Computed values

* zinc blende silicon carbide: r2SCAN a-axis length 4.355 angstrom, density 3.224 g/cm³, average nearest-neighbor distance 1.886 angstrom [observed: a = 4.36 Å (3C, 300 K), density = 3.2 g/cm³ (cubic, 298 K)]
* IrPtGeSi (space group P21/m, No. 11), -4.5% uniaxial strain along [010]: PBEsol a-axis length 5.516 angstrom, lattice constant b 3.451 angstrom, c-axis lattice parameter 6.278 angstrom, density 13.56 g/cm³, average nearest-neighbor distance 2.420 angstrom, smallest first-neighbour distance of platinum 2.435 angstrom
* Fe5Co3B4 (space group Cm), -2.4% biaxial strain in the (010) plane: LDA a-axis length 6.763 angstrom, lattice constant b 4.199 angstrom, c-axis lattice parameter 6.822 angstrom, density 8.559 g/cm³, average nearest-neighbor distance 2.064 angstrom, smallest first-neighbour distance of cobalt 2.057 angstrom
* Zr6IrNi6Al16 (space group Fm-3m, No. 225): PBE a-axis length 12.12 angstrom
* ordered W0.5Mo0.5N (space group P-3m1, No. 164): PBEsol a-axis length 2.830 angstrom, c-axis lattice parameter 5.701 angstrom, density 12.92 g/cm³, average nearest-neighbor distance 2.166 angstrom, smallest first-neighbour distance of tungsten 2.164 angstrom, maximum distance from W to its first-shell neighbors 2.164 angstrom
* orthorhombic silicon diselenide, +0.75% biaxial strain in the (001) plane: r2SCAN+D3(BJ) a-axis length 5.989 angstrom, lattice constant b 9.744 angstrom, c-axis lattice parameter 5.837 angstrom, density 3.627 g/cm³, average nearest-neighbor distance 2.281 angstrom, smallest first-neighbour distance of silicon 2.281 angstrom [observed: SiSe2 (Ibam): a = 6.003 Å (quoted from Pearson's Handbook, on the paper's own axes); unstrained SiSe2 (Ibam): density = 3.65 g/cm³]
* Ruddlesden-Popper Sr2HfO4 (space group I4/mmm), at 4 GPa: PBE a-axis length 4.085 angstrom, c-axis lattice parameter 12.68 angstrom, density 6.559 g/cm³, average nearest-neighbor distance 2.152 angstrom
* w-boron nitride (space group P63mc, No. 186): PBE a-axis length 2.553 angstrom, c-axis lattice parameter 4.222 angstrom, density 3.458 g/cm³, average nearest-neighbor distance 1.566 angstrom, smallest first-neighbour distance of nitrogen 1.566 angstrom, maximum distance from N to its first-shell neighbors 1.582 angstrom [observed: a = 2.55, c = 4.215 Å (wurtzite (B4), X-ray powder diffraction), density = 3.47 g/cm³ (wurtzite, calculated from X-ray data)]
* ordered Sn0.125Ge0.875 (space group Amm2, No. 38), +2% uniaxial strain along [100]: PBEsol a-axis length 4.181 angstrom, lattice constant b 8.184 angstrom, c-axis lattice parameter 11.52 angstrom, density 5.285 g/cm³, average nearest-neighbor distance 2.488 angstrom, smallest first-neighbour distance of tin 2.586 angstrom
* K2MnV2O7 (space group P-421m, No. 113): PBE+U a-axis length 8.756 angstrom, c-axis lattice parameter 5.681 angstrom [observed: a = 8.609, c = 5.537 Å (single crystal, single-crystal X-ray diffraction)]
* Mo2Se3Te, sheet: PBE a-axis length 3.379 angstrom, lattice constant b 5.841 angstrom, average nearest-neighbor distance 2.574 angstrom, thickness excluding van der Waals radii 3.553 angstrom
* ordered PdTe0.5Se0.5S (space group Pc, No. 7), +3.6% uniaxial strain along [001]: r2SCAN a-axis length 5.688 angstrom, lattice constant b 5.838 angstrom, density 5.619 g/cm³, average nearest-neighbor distance 2.336 angstrom, smallest first-neighbour distance of sulfur 2.264 angstrom, maximum distance from S to its first-shell neighbors 2.429 angstrom